First-principles data

ZnPdO2 (space group Pmna), +2% biaxial strain in the (010) plane | DFT-PBE | electron effective mass m* 0.48 m_0
Ga$_{3}$AlN$_{4}$ (space group Cm) | DFT-PBEsol | calculated smallest valence-to-conduction band gap at the same k-point 2.182 eV [observed: Ga3AlN4 (alloy, P63mc): band gap 3.95 eV (film, 106 nm, 300 K, spectroscopic ellipsometry)]
Ti$_{2}$Pt$_{2}$GeSi (space group Pmn2$_{1}$) | DFT (LDA) (remark: doubtful: it includes the strain energy of another functional's geometry) | formation energy per atom -0.9 eV/atom
GeBi3SbTe7 (space group P3m1) | DFT-PBE | directionally averaged hole effective mass (harmonic mean) 0.069 m_0